Calculated properties

compound  space group  case  lab value  functional  result
BaMgBiF(100) slab  P4/nmm  slab thickness = 9.3 Å  bulk BaMgBiF (LaOAgS-type (1111) tetragonal, P4/nmm): band gap 0.9 eV (powder, diffuse reflectance)  HISS+SOC  theoretical Eg^dir 1.115 eV
AgInHfS3  Cmcm  -  -  MS0  theoretical Eg^dir 0.951 eV
La2WN4(010) slab  Fddd  slab thickness = 8.0 Å  -  r2SCAN  theoretical Eg^dir 1.174 eV
Cs2AgIrCl6  Fm-3m  -  -  optB88-vdW  theoretical Eg^dir 0.530 eV
dimagnesium silicate(010) slab  Fddd  slab thickness = 11.6 Å  bulk Mg2SiO4 (forsterite, Pnma): band gap 8.8 eV  optB88-vdW  theoretical Eg^dir 3.781 eV
CdZn4S3Te2  Imm2  (100) surface, 8.1 Å film  -  HISS+SOC  theoretical Eg^dir 2.688 eV
ScCuOS(11-20) slab  R-3m  slab thickness = 3.6 Å  -  HISS  theoretical Eg^dir 2.956 eV
CaZnAsH  R-3m  -  -  HISS  theoretical Eg^dir 2.926 eV; hole effective mass (harmonic mean over directions) 0.236 m0